DFT results

crystal	symmetry	case	method	remark	result	expt.
ZnRhIrSi(110) surface	F4̄3m	8.4 Å thin film	DFT (PBEsol)	-	surface energy per unit area 1.53 J/m²	-
ScMg₁₂	I4/mmm	-	r2SCAN meta-GGA	-	lattice parameter a 10.15 Å; length of lattice vector c 5.835 Å	-
AgHfSc(001) surface	Pnma	12.1 Å thin film	r2SCAN meta-GGA	-	D(E) averaged from about 0.2 eV below to about 0.2 eV above E_F 1.503 states/eV per atom	-
Ta₄HfC₃N	Cm	-	vdW-DF-cx	-	D(E) averaged from about 0.4 eV below to about 0.4 eV above E_F 0.403 states/eV per atom	-
Ti₈Ge₄AlSnPb₂	C2/m	-	r2SCAN meta-GGA	-	density 6.650 g/cm³; nearest-neighbor distance averaged over all atoms 2.611 Å; lattice parameter a 12.26 Å; lattice parameter b 7.084 Å; length of lattice vector c 8.183 Å; interaxial angle β in the conventional cell 119.9 deg	-
Mo3S2Se4	Cm	-	r²SCAN+D3(BJ)	-	hole effective mass (harmonic mean over directions) 0.833 m₀	-
Sn₅Pd₂Mg₄	P2/m	neutral Mg self-interstitial (Mgᵢ), 33-site supercell, all Δμ = 0 relative to the elemental phases	AM05	doubtful: it includes the strain energy of another functional's geometry	energy of formation 0.71 eV	-
Sn₃Ga₂Zn₃N₈	P4̄	-	r2SCAN meta-GGA	-	lattice parameter a 4.702 Å; length of lattice vector c 9.375 Å	-
PdSr₂(101) surface	I4/mcm	12.7 Å thin film	r²SCAN+SOC	-	E_vac − E_F 2.58 eV	-
L12 TiAl3	Pm-3m	-	PET-OMAD-S (machine-learned potential)	-	E_f -0.37 eV atom⁻¹	TiAl3 (I4/mmm): formation enthalpy = -148 kJ/mol (at 298 K, by direct reaction calorimetry)
Cu3Au-type SnNi₃	-	Na dopant on a Sn site (Na_Sn), 1 of 8 replaced	HSE06 hybrid DFT	doubtful	substitutional energy 0.78 eV	-
CoLaGe₂	-	slab model of the (001) surface, ~8 Å thick, outermost Co replaced by Fe	r2SCAN meta-GGA	doubtful	calculated band gap 0.00 eV	-
potassium monouranate(001) surface	I4/mmm	6.6 Å thin film	MACE-MPA-0 (machine-learned potential)	-	surface energy per unit area 0.15 J/m²	-
MgTi2Ir2Co2Al	P-4m2	-	r2SCAN meta-GGA	-	D(E) averaged from about 0.4 eV below to about 0.4 eV above E_F 0.312 states/eV per atom; spin polarization near the Fermi level 63.23 %; maximum local spin moment 1.116 μ_B	-
Y₄O	Pm3̄m	Lu dopant on an Y site (Lu_Y) (12-fold site), 1 of 32 replaced	HSE06 hybrid DFT	-	substitutional energy -0.07 eV	-
GaZr₄Si	-	slab model of the (101) surface, ≈8-Å-thick layer with the outermost Ga substituted by Cd, indices in the ordered crystal's lattice basis	HSE06 hybrid DFT	-	calculated band gap 0.00 eV	-